Computed values

Q: What does r2SCAN+U+rVV10 give for rubidium trichloromanganate (space group Pm-3m)?
A: The cell volume per atom is 25.5 Å3/atom.

Task: estimate the r2SCAN meta-GGA result for LaPtSi (space group I4_1md).
Answer: occupied Pt d-state mismatch relative to copper 0.56 eV

Task: estimate the HSEsol result for K2AgPdCl6 (space group P4/mnc).
Answer: ρ 3.44 g/cm³ and E_compound − E_competing phases 39 meV/atom

Task: estimate the r2SCAN meta-GGA result for ordered Hf0.5Zr0.5O2 (space group P-4m2).
Answer: ρ 8.25 g/cm³, E_compound − E_competing phases 38 meV/atom and atomization energy per atom 7.64 eV/atom

Q: What does the Wannier-Mott model (on r2SCAN's masses and permittivity) give for Cs2Ag2BeP2 (space group C2/m)?
A: The Eb (Wannier-Mott) is 0.452 eV and the Wannier-Mott exciton radius is 3.7 angstrom.

Task: estimate the r2SCAN+U result for FeAlF5 (space group Immm).
Answer: largest site-resolved magnetic moment 3.42 μ_B, volume magnetization μ0M 0.00 T and FM stabilisation energy against the most favourable competing order -1 meV per magnetic atom

Task: estimate the r2SCAN meta-GGA result for HfAuAl (space group R3m).
Answer: formation energy from the elements -0.59 eV/atom

Task: estimate the r2SCAN meta-GGA result for TaTc3C (space group Pm-3m).
Answer: cell volume per atom 13.4 Å3/atom

Q: What does r2SCAN meta-GGA give for AcTiO3 (space group R-3c) (remark: the magnetic order is undecided)?
A: The net magnetic moment μ is 0.20 μ_B/atom.

As measured, S8O (Pca21) has a volume of 23.66 Å³/atom (diffraction).
Q: What does rev-vdW-DF2 give for cyclooctasulfur oxide (space group P-1)?
A: The cell volume per atom is 24.0 Å3/atom.

As measured, Y3Au3Sb4 (I-43d) has a density of 9.35 g/cm³ (directly measured density).
Q: What does GGA-PBE give for Y3Au3Sb4 (space group I-43d)?
A: The ρ is 9.07 g/cm³ and the atomization energy per atom is 4.08 eV/atom.

Task: estimate the r2SCAN meta-GGA result for CaZrF6 (space group P21/m).
Answer: ρ 4.24 g/cm³, E_compound − E_competing phases -5 meV/atom and atomization energy per atom 5.78 eV/atom